formula  symmetry  theory  atomic volume [Å3/atom]  experiment
LuTaO4  P2/c  HSE03  12.4  volume = 11.92 Å³/atom (diffraction)